{"compound": "monoclinic Al1 B4 Ga1 Mo4", "space_group": "P2/c", "system": "(010)-oriented surface, slab: large", "method": "BEEF-vdW, on RPBE's structures", "BEEF-vdW-computed energy of adsorption for CO [eV]": -0.89}
{"compound": "Zr36Cd18N19", "space_group": "P3m1", "system": "neutral N vacancy", "method": "r²SCAN", "total magnetic moment difference (cell with one vacancy minus perfect cell) [μB]": 0.00}
{"compound": "orthorhombic F3 O3 Tc1 Zn1", "space_group": "Pmn2₁", "method": "r2SCAN+rVV10", "magnetization M [μB/atom]": 0.00}
{"compound": "hexagonal Cr1 Si1 Tb1", "space_group": "P-62m", "system": "(20-21)-oriented surface", "method": "r²SCAN", "surface energy σ [J m⁻²]": 1.52}
{"compound": "tetragonal Na2 O12 Sr1 V4", "space_group": "P4/nbm", "system": "neutral strontium vacancy defect (Va_{Sr}), Sr-rich", "method": "r²SCAN", "E_f [eV]": 12.85}
{"compound": "Nb32Ge15B", "space_group": "Cm", "method": "r²SCAN", "volumetric mass density [g cm⁻³]": 8.32, "decomposition energy ΔEd (compound minus competing phases) [meV per atom]": 20, "atomisation energy per atom [eV per atom]": 6.13, "DOS at EF [per eV per atom]": 0.35}
{"compound": "orthorhombic As1 Ge1 Hf2 Ir1 Lu1", "space_group": "Pmmn", "system": "(001)-oriented surface", "method": "RPBE", "energy of adsorption of CO (GGA-RPBE) [eV]": -0.50}
{"compound": "orthorhombic Ag1 Cu3 O4", "space_group": "Pmmm", "method": "r²SCAN", "volume per atom [Å³/atom]": 11.8}
{"compound": "cubic Cu2 Ni3 Sc1", "space_group": "P2₁3", "method": "r²SCAN", "volume per atom [Å³/atom]": 12.5}
{"compound": "cubic rubidium telluride", "method": "HSE", "calculated band gap [eV]": 2.70, "experiment": "Rb2Te (phase not stated): band gap 3.3 eV"}
{"compound": "orthorhombic copper cadmium germanium sulfide", "method": "HSE", "calculated band gap [eV]": 1.67, "experiment": "band gap 2.05 eV (orthorhombic wurtzite-like, quoted from earlier experiment)"}
{"compound": "Ca6Cd2As2S5", "space_group": "Cmmm", "system": "(100) surface", "method": "r²SCAN", "surface energy σ [J m⁻²]": 0.50}